CSi9 (I-4)
functional: GGA-PBE
incompressibility: 104 GPa

cubic perovskite PbTiO3, on the lattice of BaTiO3
functional: GGA-PBE
incompressibility: 146 GPa
experiment: unstrained PbTiO3 (tetragonal perovskite, P4mm): bulk modulus = 82.4 GPa (powder, 298 K, Birch-Murnaghan fit, K0' fixed at 4, diamond-anvil X-ray diffraction)

MgCdZnS3 (P3m1)
functional: MACE-MPA-0 (machine-learned potential)
incompressibility: 57 GPa

rock-salt TiC (Fm-3m)
functional: GGA-PBE
incompressibility: 254 GPa
experiment: bulk modulus = 247 GPa (initial value from lattice parameter compression, shock-based marker pressure scale, high-pressure X-ray diffraction)

Sn2PbSi (P3m1)
functional: PET-MAD-S 1.6 (machine-learned potential)
incompressibility: 43 GPa

WO2 (R3m)
functional: rVV10
incompressibility: 112 GPa

Ta (Im-3m)
functional: MACE-MPA-0 (machine-learned potential)
incompressibility: 203 GPa
experiment: bulk modulus = 200 GPa

TaVW2 (P2/m)
functional: GGA-PBE
incompressibility: 244 GPa

Ba3Zr2O7 (I4/mmm)
functional: r²SCAN
incompressibility: 130 GPa

Sc3InN4 (Pmmm)
functional: GGA-PBEsol
incompressibility: 204 GPa

Na3LiCl4 (P-43m)
functional: PET-OMAD-S (machine-learned potential)
incompressibility: 19 GPa

VNiGeSi (Pm)
functional: SevenNet-0 (machine-learned potential)
incompressibility: 160 GPa